{"formula": "Na-Be-Bi compound NaBeBi", "sg": "P6_3/mmc", "xc": "PET-OMat-S+D3(BJ) (machine-learned potential)", "V/N [A^3/atom]": 23.5}
{"formula": "Zn4SSeTe2", "sg": "P3m1", "xc": "PBEsol", "conduction-band effective mass [mₑ]": 0.10}
{"formula": "Ca2AlSi3", "sg": "Imm2", "xc": "optB88-vdW", "DOS near EF (about ±0.2 eV) [states/eV per atom]": 0.308}
{"formula": "Li6NO5I", "sg": "F-43m", "xc": "LDA", "conduction-band effective mass [mₑ]": 1.02}
{"formula": "PbCd2SSe2", "sg": "P-3m1", "xc": "PBEsol", "V/N [A^3/atom]": 23.3}
{"formula": "strontium lead telluride (SrPb5Te6)", "sg": "C2/m", "case": "+4.5% biaxial strain in the (010) plane, other dimensions held", "xc": "r2SCAN", "min. optical phonon freq. at Γ (imag. as negative) [cm-1]": -52.53, "average electronic part of the relative permittivity": 15.19, "orientationally averaged refractive index in the long-wavelength limit": 3.897}
{"formula": "rhombohedral barium bismuth oxide", "sg": "R-3", "xc": "r2SCAN", "a [Å]": 6.196, "unit-cell edge length c [Å]": 14.96, "crystallographic density Dx [g/cm^3]": 7.900, "average nearest-neighbor distance [Å]": 2.264, "minimum first-shell distance around O [Å]": 2.126, "distance from oxygen to the furthest atom in its first coordination sphere [Å]": 2.297, "observed": "a = 6.173, c = 15.015 Å (diffraction); BaBiO3 (orthorhombic): density = 7.88 g/cm³"}
{"formula": "sodium scandium bismuth oxide (NaScBi2O6)", "sg": "R3", "case": "-1.5% biaxial strain in the (0001) plane", "xc": "N12", "theoretical bandgap [eV]": 1.01}